First-principles data

Formula & Space group & System & Functional & Remark & Calculated band gap [eV] & measured \\
\hline
Bi$_2$O$_2$Se(101) surface & I4/mmm & 3.7 Å slab & HSE06@PBE & - & 2.43 & - \\
In3GaS6 & R3 & - & HSE06@PBE & - & 1.01 & - \\
Li4SSe & R-3m & (11-20) surface, 4.2 Å film & revTPSS & - & 3.56 & - \\
NaCl-type SrO & - & - & DFT-PBE & - & 3.29 & band gap 5.8 eV \\
ordered InAl$_{0.5}$Ga$_{0.5}$S$_3$ & R3, #146 & - & DFT-HSE06 & - & 1.67 & - \\
InSc$_3$YN$_5$ & Cm & - & DFT-HSE06 & - & 1.75 & - \\
Ga$_4$SeS$_3$ & Cm & freestanding sheet, number of layers: 1 & PBE0@PBE & - & 3.94 & - \\
NaCl-type NaBr & - & - & HSE06@PBE & - & 5.17 & band gap 7.1 eV \\
ScYN$_2$ & P4/mmm & - & HSE03 & - & 0.75 & - \\
rock-salt PbSe(001) surface & - & 18.3 Å slab & HSE03 & - & 1.02 & bulk PbSe (Fm-3m): band gap 0.27 eV (powder, diffuse reflectance) \\
BaSr2Si6N2O12 & P-3 & - & DFT-r2SCAN & - & 5.38 & - \\
GeSiO$_4$(010) surface & Pc & 21.2 Å slab & PBE0@PBE & - & 5.64 & - \\
rock-salt CsCl(110) surface & Fm$\bar{3}$m & 12.2 Å slab & PBEsol+D3(BJ) & - & 4.14 & bulk CsCl (Pm-3m): band gap 8.3 eV \\
TaW & - & (100) film, about 11 Å thick, with Nb for the outermost Ta & DFT-r2SCAN & - & 0.00 & - \\
Hf2SiGeTe8 & Cm & - & DFT (LDA) & doubtful: the gap is so narrow that the bands may be crossed or inverted & 0.12 & - \\
beta-Ge$_3$N$_4$(0001) surface & P6$_3$/m & 7.7 Å slab & PW91 & - & 0.85 & - \\
Ga$_2$TeSe & R3m & - & PBE+D3(BJ) & - & 0.35 & GaTe0.5Se0.5 (alloy, monoclinic, C2/m): band gap 1.8 eV (nanostructure, photoluminescence) \\
wurtzite MgO(11$\bar{2}$0) surface & - & 5.0 Å slab & HSE06@PBE & - & 4.37 & bulk MgO (rock-salt, Fm-3m): band gap 8.0 eV (approximate value) \\
ZnHgSSe(11$\bar{2}$0) surface & P3m1 & 8.0 Å slab & r²SCAN+D3(BJ) & - & 1.68 & - \\
ordered Al$_{0.5}$In$_{0.25}$Ga$_{0.25}$Te$_{0.75}$Se$_{0.25}$ & Immm, #71 & - & DFT-PBEsol & - & 0.00 & - \\
BaThTe4 & C2/m & (110) surface, 17.1 Å film & DFT-PBEsol & - & 0.00 & - \\
wurtzite ZnO & P63mc & (10-10) surface, 8.5 Å film & HSE06@PBE & - & 2.68 & bulk ZnO (P63mc): band gap 3.37 eV (300 K) \\
zinc-blende InP & F-43m & (110) surface, 12.6 Å film & HSE06@PBE & - & 1.60 & bulk InP (cubic (-43m), F-43m): band gap 1.35 eV \\
Ru$_2$Si(001) surface & Pnma & 14.8 Å slab & optB86b-vdW & - & 0.00 & - \\
Al$_3$GaInAs$_5$(11$\bar{2}$0) surface & R3m & 6.2 Å slab & DFT-HSE06 & - & 0.93 & - \\
NiSi(001) surface & Pmmn & 4.7 Å slab & DFT-PBEsol & - & 0.00 & bulk NiSi (Pnma): band gap 0 eV (a metal, no gap) \\
MoWSe$_3$Te & Pmc2$_1$ & freestanding sheet, 2L & DFT-PBE & - & 0.98 & - \\
In$_5$P$_3$As$_2$ & R3m & - & PBEsol+D3(BJ) & doubtful: the result may owe much to the strain of another method's geometry & 0.00 & In5P3As2 (alloy, F-43m): band gap 0.93 eV (film, 4 K, photoluminescence) \\
Bi$_4$SeTe$_5$ & Pm & freestanding sheet, 2L & PBE+D3(BJ) & - & 0.55 & - \\
akimotoite (MgSiO3) & R-3 & (0001) surface, 9.1 Å film & PBE0@PBE & - & 6.27 & bulk MgSiO3 (enstatite, Pbca): band gap 8.8 eV (300 K, normal-incidence specular reflectance) \\
SnSiC$_2$ & P6$_3$mc & - & DFT-HSE06 & - & 1.93 & - \\
HfZrS4 & C2/m & sheet, 2 layers & DFT (LDA) & - & 0.94 & - \\